Simulation summary

bcc molybdenum, +1.2% uniaxial strain along [111]
functional: GGA-PBEsol
atomic volume: 15.4 Å^3/atom
measured: unstrained Mo (Im-3m): volume 15.59 Å³/atom (diffraction)

Mn2SbO6 (P42/mnm, #136)
functional: PBE+U
atomic volume: 11.0 Å^3/atom

AlGaNP (Pmm2, #25), -1% uniaxial strain along [100]
functional: MACE-MPA-0 (machine-learned potential)
atomic volume: 15.3 Å^3/atom

YScTa2O8 (P2), +0.8% biaxial strain in the (001) plane
functional: AM05
atomic volume: 12.1 Å^3/atom

ordered W0.5Mo0.5Al5 (P312, #149)
functional: PET-OMat-S (machine-learned potential)
atomic volume: 15.4 Å^3/atom

rock-salt titanium(III) nitride, -1% uniaxial strain along [001]
functional: GFN1-xTB (tight binding)
atomic volume: 9.1 Å^3/atom
measured: unstrained TiN (Fm-3m): volume 9.49 Å³/atom (diffraction)

TiNi (titanium nickelide) (Pmma, #51), at 9 GPa
functional: TPSS
atomic volume: 12.5 Å^3/atom
measured: TiNi (P21/m) at ambient pressure: volume 13.73 Å³/atom (diffraction)

Sn7Ge2Si7 (P3m1), at 4 GPa
functional: GGA-PBEsol
atomic volume: 24.7 Å^3/atom

PdAg2Cu3Sn2 (Pm)
functional: PET-OMAD-S (machine-learned potential)
atomic volume: 15.6 Å^3/atom

In2GaN3 (P3m1, #156)
functional: GGA-PBE
atomic volume: 14.6 Å^3/atom

ordered CoGa0.5Al0.5 (P4/mmm, #123), -0.8% biaxial strain in the (100) plane
functional: GGA-PBE
atomic volume: 11.7 Å^3/atom

InY3N4 (R-3m, #166)
functional: PET-OMat-S+D3(BJ) (machine-learned potential)
atomic volume: 13.9 Å^3/atom